Simulation summary

We ran DFT-PBEsol on BaAlGaSn2 (I-4m2) (remark: without LO-TO splitting) and found that its highest-frequency Γ mode without LO–TO splitting is 219 1/cm. We ran MEAM (force field) on Si$_5$C (P3m1, No. 156) (external pressure of 6 GPa) (remark: without LO-TO splitting) and found that its highest-frequency Γ mode without LO–TO splitting is 861 1/cm. When RuSi (Pnma, No. 62) is calculated with DFT-HSE06 (remark: without LO-TO splitting), the highest-frequency Γ mode without LO–TO splitting is 443 1/cm. When NbCo$_2$Si$_2$ (I4/mmm, No. 139) (+2.4% (100) biaxial strain, out-of-plane dimension fixed) is calculated with DFT-PBEsol (remark: without LO-TO splitting), the highest-frequency Γ mode without LO–TO splitting is 511 1/cm. When ZnSnSeTe (P6$_3$mc, No. 186) is calculated with rVV10 (remark: without LO-TO splitting), the highest-frequency Γ mode without LO–TO splitting is 207 1/cm. When ReTaS$_3$Se (P3m1, No. 156) is calculated with HSE06+D3(BJ) (remark: without LO-TO splitting), the highest-frequency Γ mode without LO–TO splitting is 415 1/cm. When BaMgAsBr (P4/nmm) (+1% biaxial strain in the (110) plane) is calculated with DFT-r2SCAN (remark: without LO-TO splitting), the highest-frequency Γ mode without LO–TO splitting is 267 1/cm. We ran r2SCAN+D3(BJ) on Se (C2/m) (at 1 GPa) (remark: without LO-TO splitting) and found that its highest-frequency Γ mode without LO–TO splitting is 394 1/cm. Measurements on Se (trigonal, P3121) at ambient pressure find a highest zone-centre phonon of 233 cm⁻¹ (vibrational spectroscopy). When AgY$_2$Si (Amm2, No. 38) is calculated with DFT-PBEsol (remark: without LO-TO splitting), the highest-frequency Γ mode without LO–TO splitting is 270 1/cm. We ran DFT-PBEsol on Zn$_2$CaSi$_2$ (P6$_3$/mmc, No. 194) (remark: without LO-TO splitting) and found that its highest-frequency Γ mode without LO–TO splitting is 310 1/cm. We ran DFT-HSE06 on GaAlSrB$_2$O$_7$ (R3, No. 146) (remark: without LO-TO splitting) and found that its highest-frequency Γ mode without LO–TO splitting is 1300 1/cm. When GaRh$_7$ (Fm$\bar{3}$m, No. 225) is calculated with DFT-PBEsol (remark: without LO-TO splitting), the highest-frequency Γ mode without LO–TO splitting is 270 1/cm. We ran DFT-r2SCAN on Al$_4$Pt$_2$Co (R$\bar{3}$m, No. 166) (+2.4% (0001) biaxial strain, out-of-plane dimension fixed) (remark: without LO-TO splitting) and found that its highest-frequency Γ mode without LO–TO splitting is 332 1/cm. When CaSr$_2$BaTe$_4$ (P2/m, No. 10) is calculated with DFT-r2SCAN (remark: without LO-TO splitting), the highest-frequency Γ mode without LO–TO splitting is 166 1/cm. When luzonite Cu$_3$AsS$_4$ (uniaxial strain ∥ [100]: +3%) is calculated with DFT-PBEsol (remark: without LO-TO splitting), the highest-frequency Γ mode without LO–TO splitting is 323 1/cm. We ran DFT-r2SCAN on HgP$_2$ (Pna2$_1$, No. 33) (uniaxial strain ∥ [001]: +1.5%) (remark: without LO-TO splitting) and found that its highest-frequency Γ mode without LO–TO splitting is 459 1/cm. We ran DFT-PBEsol on Zn$_2$HgMgS$_4$ (R3m, No. 160) (under biaxial strain of -2.4% in the (0001) plane) (remark: without LO-TO splitting) and found that its highest-frequency Γ mode without LO–TO splitting is 391 1/cm. We ran DFT-PBEsol on InAuBaGe$_2$ (I$\bar{4}$m2, No. 119) (remark: without LO-TO splitting) and found that its highest-frequency Γ mode without LO–TO splitting is 207 1/cm. We ran DFT-PBEsol on AgSr$_2$LiO$_4$ (P4/mmm, No. 123) (uniaxial strain ∥ [001]: -1.5%) (remark: without LO-TO splitting) and found that its highest-frequency Γ mode without LO–TO splitting is 577 1/cm. We ran PET-OMat-S+D3(BJ) (machine-learned potential) on Zr$_2$Na$_4$Se$_3$S$_3$ (Cm, No. 8) (remark: without LO-TO splitting) and found that its highest-frequency Γ mode without LO–TO splitting is 405 1/cm. When Ag$_2$MgSiSe$_4$ (I$\bar{4}$2m, No. 121) (uniaxial strain ∥ [001]: +1.5%) is calculated with DFT-r2SCAN (remark: without LO-TO splitting), the highest-frequency Γ mode without LO–TO splitting is 413 1/cm. We ran AM05 on Ni2B (P63/mmc) (remark: without LO-TO splitting) and found that its highest-frequency Γ mode without LO–TO splitting is 691 1/cm. When InAlB2N4 (Pm) is calculated with DFT-PBEsol (remark: without LO-TO splitting), the highest-frequency Γ mode without LO–TO splitting is 1070 1/cm. We ran DFT-r2SCAN on Na$_2$BeI$_3$Br (Cm, No. 8) (remark: without LO-TO splitting) and found that its highest-frequency Γ mode without LO–TO splitting is 473 1/cm.